* Ba4Se3Te [I4/mmm], +1% uniaxial strain along [110]: DFT-PBEsol (remark: without LO-TO splitting) highest zone-center phonon frequency 132 cm-1
* Au3Rh [Pm-3m]: DFT (r2SCAN) density 17.42 g/cm³, mean distance to the nearest neighbour 2.860 Å, lattice constant a 4.044 Å, mean distance from the Au site to its 12 nearest neighbours 2.860 Å
* tetragonal MgAs2 [No. 98]: DFT-PBEsol (remark: doubtful) mean electronic relative permittivity 11.80, long-wavelength refractive index (mean over directions) 3.434
* trigonal GeTe2 [No. 164]: hybrid DFT (HSE06) volume 27 Å³/atom
* monoclinic In3Lu6PN2 [No. 12]: DFT (LDA) (remark: doubtful: it includes the strain energy of another functional's geometry) formation energy -1.1 eV/atom
* Ag5Pd [R32]: PET-MAD-S 1.6 (machine-learned potential) formation energy 0.0 eV/atom
* tetragonal CoRhCaP2 [No. 119]: DFT (r2SCAN) volume 15 Å³/atom
* WC-type ZrS [P-6m2], -2% biaxial strain in the (10-10) plane: HISS volume 17 Å³/atom; vs lab value: unstrained ZrS (P4/nmm): volume 19.88 Å³/atom (diffraction)
* monoclinic SiGe3Cl8 [No. 6]: r2SCAN+D3(BJ) hole mass (harmonic mean over directions) 0.568 m_e, highest zone-centre vibration of the computed cell 598.7 cm⁻¹, energy of mixing from SiCl2 and GeCl2 in the Pnma structure 0.855 meV/atom
* CoNi2Cu [R-3m]: DFT-PBEsol lowest optical phonon at the zone centre (negative if imaginary) 102.6 cm⁻¹
* B5PAsSb3 [R3m], +1.5% biaxial strain in the (10-10) plane: CHGNet 0.3.0 (machine-learned potential) (remark: without LO-TO splitting) highest zone-center phonon frequency 808 cm-1
* Li2Ba2ZrS5 [C2/m], +1% biaxial strain in the (001) plane, other dimensions held: GW (G0W0@r2SCAN) calculated band gap 2.4 eV